With HSE12s, we obtain for the (11-20) surface plane of HfV$_3$C$_4$ (hafnium vanadium carbide) (No. 166) (7.5 Å thin film) a calculated band gap of 0.0 eV.
Calculations on GdPd2Ge2 (Fmmm) with SevenNet-0 (machine-learned potential) yield an atomic volume of 19 Å3/atom.
With r²SCAN, we obtain for CsRbCd$_2$OSe$_2$ (No. 2) a CBM effective mass of 0.24 m0.
With PBEsol, we obtain for a neutral Cl vacancy in K4MnCl6 (Im-3m) (44-atom cell, from the pure elements) a defect formation energy of 4.0 eV.
With MACE-MPA-0+D3(BJ) (machine-learned potential), we obtain for a Ta-on-Sr substitution (Ta$_{\mathrm{Sr}}$) in SrGeO$_3$ (No. 221) (site fraction 1/8) a ΔE$_{sub}$ of 3.8 eV.
With SevenNet-0 (machine-learned potential), we obtain for RuB$_2$ (ruthenium boride) (No. 59) an atomic volume of 9 Å3/atom. Measurements on it find a volume of 8.97 Å³/atom (diffraction).
Calculations on a neutral Ni vacancy in Co4Ni3 (P63/m) (28-atom cell) with PBEsol yield a density of states within about 0.4 eV of the Fermi energy of 1.057 states/eV per atom, a spin polarization near the Fermi level of -62.18 % and a maximum atom-resolved spin moment of 1.728 μB.
Calculations on an Au-on-Hg substitution (Au$_{\mathrm{Hg}}$) in HgCN$_2$ (No. 14) (site fraction 1/8) with r2SCAN+rVV10 yield a total magnetic moment per cell of 0.999 μB and a maximum atom-resolved spin moment of 0.167 μB.